Calculated properties

Formula	Symmetry	Theory	Remark	Average volume per atom [Å^3/atom]	lab value
RbKTlFeO₄	I4̄, no. 82	r2SCAN meta-GGA	not the ground state	18.1	-
Hg2ZnCd7S4Se6	Cm	r2SCAN meta-GGA	-	27.0	-
Ag₂Au₆Ga₂Sb	Cm, no. 8	DFT-LDA	-	17.1	-
NiPt	P3m1, no. 156	MEAM (force field)	-	13.2	-
Ca₂Pt₂In	C2/c, no. 15	MACE-MPA-0 (machine-learned potential)	-	23.2	-
La2ScTiO6	P21/c	r2SCAN meta-GGA	-	12.9	-
BaGe₇As₃P₉	P1, no. 1	DFT (PBEsol)	-	21.8	-
MgPt₄Pd₄	I4/mmm, no. 139	DFT (PBEsol)	-	14.8	-
Ca₂NiCu	R3m, no. 160	r2SCAN meta-GGA	-	25.7	-
Li₆P₂Te₇Se	Pm, no. 6	DFT (PBEsol)	-	27.8	-
CsZn₂BO₃Cl₂	R32, no. 155	DFT (PBEsol)	-	22.6	-
Sr₆SeTe₅	C2/m, no. 12	HSE06 hybrid DFT	-	36.4	-
TiNb₅Ni₉	Cm, no. 8	r²SCAN+rVV10	-	13.2	-
Pb2Sn4S3Se3	P-3m1	r2SCAN meta-GGA	-	26.5	-
In₃GaTeSeS₂	Pm, no. 6	r2SCAN meta-GGA	doubtful: it relaxed to a cell whose proportions differ from the given one's by over 8%	28.0	-
Zr2Nb3MoN6	Amm2	PET-OMAD-S (machine-learned potential)	-	10.7	-
ZnCdS₂	Pm, no. 6	SevenNet-l3i5 (machine-learned potential)	-	23.1	-
WSTe	Imm2, no. 44	PET-OMAD-S+D3(BJ) (machine-learned potential)	-	19.7	-
Cu₄Ag₃In₃Sn₂	Cm, no. 8	r2SCAN meta-GGA	-	19.7	-
Y₄TeS₄	P1̄, no. 2	MACE-MPA-0 (machine-learned potential)	-	26.0	-
K₂N₂Cl	C2/m, no. 12	DFT (PBEsol)	-	23.0	-
L12 Ag3Au	Pm-3m	PET-OMat-S (machine-learned potential)	-	17.8	-
ZrIrCuAl	F-43m	PET-OMat-S (machine-learned potential)	-	15.8	-
LaLuB4C4	P4/m	PET-OMat-S (machine-learned potential)	-	10.7	-
K₄LiCuAsSb	Cm, no. 8	PBEsol+D3	-	29.3	-
PuP	Fm3̄m, no. 225	SevenNet-0 (machine-learned potential)	-	22.8	volume 22.71 Å³/atom (diffraction)
Sc6O4N	C2	OFR2	-	12.1	-
Sb₆Se₆TeS₂	Cm, no. 8	MACE-MPA-0+D3(BJ) (machine-learned potential)	-	26.4	-
LaZnSi	P63/mmc	DFT (PBEsol)	-	21.7	-
RbSrCl3	P4/mbm	PBEsol+D3(BJ)	-	31.5	-
Ti4Ru8SnGe3	Pm-3m	DFT (PBEsol)	-	14.0	-
Ti₂V₂ZnAlC₂	Imm2, no. 44	MACE-MPA-0 (machine-learned potential)	-	13.0	-